Simulation summary

tetragonal Ge2 Si3 Sn1 (I-4m2), (100) face, film thickness: 6.0 Å, termination: H | DFT-PBEsol | electron affinity: 3.52 eV
monoclinic Ga2 S1 Te2 (Cm) | DFT (r2SCAN) | bulk modulus: 28 GPa
tetragonal Au1 Ba2 Ca1 (P4/mmm), neutral missing calcium atom (VCa), 32 atoms per supercell | DFT (r2SCAN) | mean outward shift of the defect site's first shell of neighbours: 0.015 Å | largest shift of a host atom: 0.023 Å
RuCoCu (P-3m1), (10-10) surface, 6.7 Å film | DFT (r2SCAN) | density of states within about 0.2 eV of the Fermi level: 0.858 states/eV per atom | spin polarisation near the Fermi level: -27.50 % | largest spin moment on one atom: 2.017 μB
monoclinic Ba1 Br2 Hg1 O2 Pb1 (Cm), (010) face, slab thickness = 10.3 Å | hybrid DFT (HSE06) | electron affinity: 2.00 eV
trigonal Au1 In1 Ni2 Sb1 (P3m1), (11-20) face, slab thickness = 6.3 Å | DFT-PBEsol | density of states within about 0.2 eV of the Fermi level: 0.701 states/eV per atom
monoclinic Ba3 Pd2 Zn4 (C2/m), lithium-for-zinc substitution (LiZn) (next to 1 Pd and 2 Zn), 1 out of 12 | DFT-PBEsol | substitution energy: 0.31 eV
Mg3Ir2CuIn3 (P-62m) | hybrid DFT (HSE06) | density of states within about 0.4 eV of the Fermi level: 0.332 states/eV per atom
monoclinic Ag1 Cu4 Zn8 (C2/m), neutral silver-on-copper antisite defect (AgCu), 26 atoms per supercell | DFT (r2SCAN) | density of states within about 0.4 eV of the Fermi level: 0.197 states/eV per atom
monoclinic Ga3 In2 P3 S3 (Pm), neutral missing gallium atom (VGa) (next to 3 P and 1 S), 33 atoms per supercell | r2SCAN+D4 (remark: doubtful) | net spin moment of the cell: 0.333 μB | largest spin moment on one atom: 0.148 μB
orthorhombic Au3 Zr1 (Pmmn), (100) face, slab thickness = 7.2 Å | DFT-PBEsol | density of states within about 0.2 eV of the Fermi level: 0.876 states/eV per atom
monoclinic Mg3 S1 Se2 Sn1 Te1 (Cm) | mBJ | onset of strong absorption (10 per μm): 2.259 eV | reflectance at 589 nm: 33.53 % | refractive index at 589 nm: 3.748 | extinction coefficient at 589 nm: 0.118 | refractive index at 193 nm: 1.920 | extinction coefficient at 193 nm: 1.819
monoclinic Ca2 O8 Sn1 Ti2 (C2/m), (110) face, slab thickness = 10.5 Å | DFT (r2SCAN) | mean distance to the nearest neighbour: 1.956 Å | distance between the film's outermost nuclei: 9.280 Å | shortest distance between two atoms: 1.716 Å
monoclinic Al1 Ga6 In1 S2 Te6 (Cm) | optPBE-vdW (remark: doubtful: it includes the strain energy of another functional's geometry) | energy of mixing from InGa3Te3S and AlGa3Te3S in the P3m1 structure: -9.130 meV/atom
γ-Mg2SiO4 | PBEsol+U | computed widest gap near the Fermi level: 5.005 eV | computed gap between filled and empty levels: 5.005 eV; vs experimental value: Mg2SiO4 (forsterite, Pnma): band gap 7.8 eV
monoclinic As3 W2 (C2/m), iridium-for-tungsten substitution (IrW) (8-fold site), 1 out of 12 | hybrid DFT (HSE06) | substitution energy: -0.10 eV
monoclinic Au3 In2 Pd1 (C2/m), (100) face, slab thickness = 5.9 Å | DFT-PBEsol | surface energy: 1.05 J/m2
tetragonal As2 La1 Pd7 (I4/mmm) | DFT-PBEsol | volume: 17.1 Å³/atom
Ir2MgAl (P4/mmm) | DFT-PBEsol | lattice constant a: 4.281 Å | lattice constant c: 3.026 Å | density: 13.05 g/cm³ | mean distance to the nearest neighbour: 2.621 Å | mean distance from Mg to its 8 nearest neighbours: 2.621 Å
monoclinic Al4 Mo1 (Cm), bismuth-for-molybdenum substitution (BiMo) (11-fold site), 1 out of 6 | DFT (r2SCAN) | substitution energy: 4.05 eV
rhombohedral C2 Mo1 Ti1 (R3m) | DFT (LDA) | density of states within about 0.4 eV of the Fermi level: 0.099 states/eV per atom
Ag1 Ti1 Zr1, (100) film, ≈9 Å thick, Ag → Hg substitution at the outermost Ag sites | DFT-PBEsol | spin polarisation near the Fermi level: 9.17 %
orthorhombic Ge1 Si11 (Fmm2), neutral missing silicon atom (VSi) (site 8 of 8), Ge-rich environment, 36 atoms per supercell | DFT-PBEsol | defect formation energy: 3.32 eV
trigonal C2 Ge2 Ti1 V3 (P3m1), neutral missing vanadium atom (Va_{V}) (site 3 of 3), 32 atoms per supercell | DFT-PBEsol | density of states within about 0.4 eV of the Fermi level: 0.541 states/eV per atom
orthorhombic Mg2 Si1 Zn1 (Amm2), (010) face, slab thickness = 11.7 Å | DFT-PBEsol | density of states within about 0.2 eV of the Fermi level: 0.342 states/eV per atom
tetragonal Ac1 Br1 O1 (P4/nmm), (100) face, slab thickness = 10.7 Å | hybrid DFT (HSE06) | computed band gap: 4.75 eV
AgAlS2 (Pna21), (100) surface, 13.2 Å film | DFT-PBEsol | surface energy: 0.50 J/m2
BaB2GeO6 (R-3) | HSE12 | bulk modulus: 125 GPa
monoclinic Lu2 O7 Si2 (C2/m), iridium-for-lutetium substitution (IrLu), 1 out of 6 | DSH | computed widest gap near the Fermi level: 6.708 eV | computed gap between filled and empty levels: 6.708 eV; vs experimental value: undoped Lu2 O7 Si2 (C2/m): optical gap 7.15 eV (10 K, exciton peak in synchrotron VUV luminescence excitation)
tetragonal Cr1 Re4 Si3 (I4/mcm) | revTPSS | density of states within about 0.4 eV of the Fermi level: 0.790 states/eV per atom
rhombohedral Cu2 Sb3 (R-3c), (11-20) face, slab thickness = 14.0 Å | DFT-PBEsol (remark: doubtful) | density of states within about 0.2 eV of the Fermi level: 0.365 states/eV per atom
cubic Cr4 Mo1 Pt1 (F-43m), neutral molybdenum-on-platinum antisite defect (MoPt), 24 atoms per supercell | MS1 | density of states within about 0.4 eV of the Fermi level: 0.950 states/eV per atom